First-principles data

Cu4NiZn5 [#123], +1.6% biaxial strain parallel to (001), zero out-of-plane strain by GGA-PBE → density of states within about 0.2 eV of the Fermi energy 0.345 states/eV per atom, average in-plane normal stress (+ tensile, − compressive) 3.629 GPa
AsGaP2Sb2 [#156] by GGA-PBEsol (remark: doubtful: it relaxed to a cell whose proportions differ from the given one's by over 8%) → heat of formation 0.2 eV/atom
Sc2AlN3 [Immm] by LDA → average volume per atom 10 A^3/atom
CuS [#131], under 10 GPa pressure by PET-MAD-S 1.6 (machine-learned potential) (remark: without LO-TO splitting) → top zone-centre optical mode 405 cm^-1; vs experiment: CuS (hexagonal covellite, P63/mmc): highest zone-centre phonon 471 cm⁻¹ (film, Raman spectroscopy)
Co2RhRu [#12], biaxially strained by +1% in the (100) plane by GGA-PBE → average volume per atom 13 A^3/atom
Cd7MgSe8 [#156] by r²SCAN → conduction-band effective mass 0.11 mₑ
theta-Al2O3 by PW91 → calculated bandgap energy 4.5 eV; vs experiment: band gap 7.4 eV (θ)
L12 FePd3 by revPBE → average volume per atom 15 A^3/atom